We ran r²SCAN on orthorhombic Ba4CoFeN4 (#62) and found that its volume is 22.1 Å³ per atom.
We ran r²SCAN+rVV10 on LiHgBi (F-43m) and found that its volume is 26.7 Å³ per atom.
We ran r²SCAN on Mg3Au (Pmmn) and found that its volume is 18.9 Å³ per atom. Experimentally, Mg3Au (P-3c1) has a volume of 19.96 Å³/atom (diffraction).
We ran r²SCAN+rVV10 on tetragonal Cu2Hg2O5 (#123) and found that its volume is 11.6 Å³ per atom.
We ran r²SCAN on tetragonal Sc2In2N3 (#123) and found that its volume is 14.3 Å³ per atom.
We ran r²SCAN on monoclinic Zn2HfGeO6 (#14) and found that its volume is 12.6 Å³ per atom.
When PbAu2O5 (P1) is calculated with r²SCAN+rVV10, the volume is 14.5 Å³ per atom.
We ran r²SCAN on monoclinic BaV3NS4 (#14) and found that its volume is 20.1 Å³ per atom.